{"compound": "W3ZrS7Te", "space_group": "P3m1, trigonal", "system": "at 1 GPa", "method": "rev-vdW-DF2", "volume [Å³/atom]": 19.3}
{"compound": "Cr3Mo3Si2", "space_group": "R-3, rhombohedral", "system": "at 2.5 GPa", "method": "r²SCAN", "volume [Å³/atom]": 12.9}
{"compound": "double perovskite NaLa2TaO6", "system": "+0.8% biaxial strain in the (100) plane", "method": "r²SCAN", "volume [Å³/atom]": 14.0}
{"compound": "Ca2BiI", "space_group": "P4/mmm, tetragonal", "method": "PET-OMat-S (machine-learned potential)", "volume [Å³/atom]": 34.8}
{"compound": "Hf3SiO", "space_group": "Cmcm, orthorhombic", "method": "HISS", "volume [Å³/atom]": 15.8}
{"compound": "Ba2PtPdGe4", "space_group": "Amm2, orthorhombic", "method": "r²SCAN", "volume [Å³/atom]": 23.5}
{"compound": "U2TlSe6", "space_group": "Immm", "system": "+2.4% biaxial strain in the (001) plane", "method": "CHGNet 0.3.0 (machine-learned potential)", "remark": "doubtful: it relaxed to a cell whose proportions differ from the given one's by over 8%", "volume [Å³/atom]": 27.8, "observed": "unstrained U2TlSe6 (Immm): volume = 26.97 Å³/atom (100 K, diffraction)"}
{"compound": "ordered Sc4.5Al1.5N", "space_group": "P-3m1, trigonal", "method": "MACE-MPA-0 (machine-learned potential)", "volume [Å³/atom]": 18.8}
{"compound": "fcc gold", "method": "HSE06", "volume [Å³/atom]": 17.6, "observed": "volume = 16.96 Å³/atom (diffraction)"}
{"compound": "YPdAu4", "space_group": "F-43m", "method": "PBEsol", "volume [Å³/atom]": 18.6}
{"compound": "In3Se4", "space_group": "R-3m, rhombohedral", "method": "r²SCAN+D3(BJ)", "volume [Å³/atom]": 25.2}
{"compound": "CuAgAl2S3Te", "space_group": "Cm, monoclinic", "method": "MACE-MPA-0+D3(BJ) (machine-learned potential)", "volume [Å³/atom]": 21.3}